Calculated properties

## Lu2MoO6 (space group #121)
HSE results
calculated lowest direct bandgap: 5.275 eV

## Hg3Zn2Te5 (space group I-4m2), +1.2% uniaxial strain along [001]
GGA-PBEsol results
calculated band gap Eg: 0.00 eV

## CaCdO2 (space group #62)
MACE-MPA-0 (machine-learned potential) results
volume per atom: 14.2 Å^3/atom

## GaAl3N3P (space group #8), -3% biaxial strain in the (010) plane
PET-MAD-S 1.6 (machine-learned potential) results
volume per atom: 12.4 Å^3/atom

## ZnSc3Ru2 (space group #123)
GGA-PBEsol results
bulk modulus K: 118 GPa

## TiAg (space group #51), +1.2% biaxial strain in the (010) plane
PET-OMat-S (machine-learned potential) results
volume per atom: 17.3 Å^3/atom
experimental value: unstrained TiAg (P4/mmm): volume = 17.17 Å³/atom (diffraction)

## AgAl3As2Te2 (space group #115), +1.6% biaxial strain in the (100) plane
PET-OMAD-S (machine-learned potential) results
E_strained − E_unstrained: 4.318 meV atom⁻¹
half-trace of the in-plane stress tensor (compression negative): 1.637 GPa

## Ti2InB6 (space group #166)
GGA-PBEsol results
lowest Γ-point phonon frequency excluding acoustic modes (imaginary reported as negative): 163.2 cm⁻¹